First-principles data

MS2 gives YNiC2 (space group Amm2, orthorhombic) a speed of sound for longitudinal waves of 7.21 km/s, a transverse sound velocity of 4.22 km/s and a θD of 603 K. Experimentally, YNiC2 (Cm) has a Debye temperature of 582 K (calorimetric, relaxation calorimetry).
PBEsol predicts that rock-salt KCl has a speed of sound for longitudinal waves of 3.96 km/s, a transverse sound velocity of 2.22 km/s and a θD of 229 K. Experimentally, KCl (Fm-3m) has a longitudinal speed of sound of 3.93 km/s (from the elastic moduli and density), a transverse speed of sound of 2.18 km/s (sylvite, isotropic polycrystalline average) and a Debye temperature of 227 K (from elastic constants at ordinary temperatures).
r2SCAN gives potassium blue bronze (K3Mo10O30) a speed of sound for longitudinal waves of 4.82 km/s, a transverse sound velocity of 2.88 km/s and a θD of 353 K. As measured, K0.30MoO3 (alloy, C2/m) has a Debye temperature of 320 K (calorimetric, low-temperature specific heat).
RPBE gives BaIrO3 (space group Pm-3m, cubic) a speed of sound for longitudinal waves of 4.72 km/s, a transverse sound velocity of 2.28 km/s and a θD of 315 K. As measured, BaIrO3 (3C) has a Debye temperature of 335 K (calorimetric, low-temperature specific heat).
LDA gives CaF2 (space group Fm-3m, cubic) a speed of sound for longitudinal waves of 6.92 km/s, a transverse sound velocity of 3.71 km/s and a θD of 528 K. Experimentally, it has a longitudinal speed of sound of 6.674 km/s (fluorite, 295.5 K, Hill average of single-crystal constants, pulse ultrasonic), a transverse speed of sound of 3.67 km/s (295.5 K, Hill average of single-crystal constants) and a Debye temperature of 470 K (calorimetric, Debye fit near T = 0.3 theta).
PBE gives chalcopyrite CuInS2 a speed of sound for longitudinal waves of 4.63 km/s, a transverse sound velocity of 2.36 km/s and a θD of 279 K. As measured, it has a Debye temperature of 273 K (T -> 0 K).
PBEsol predicts that MnGa4 (space group Im-3m, cubic) has a speed of sound for longitudinal waves of 5.49 km/s, a transverse sound velocity of 3.29 km/s and a θD of 423 K. In the lab, MnGa4 (Im-3m) shows a Debye temperature of 389 K (cubic PtHg4 type, calorimetric, relaxation calorimetry).
AM05 predicts that half-Heusler LuPtBi has a speed of sound for longitudinal waves of 3.48 km/s, a transverse sound velocity of 1.84 km/s and a θD of 213 K. Experimentally, it has a Debye temperature of 190 K (cubic half-Heusler, calorimetric, specific heat).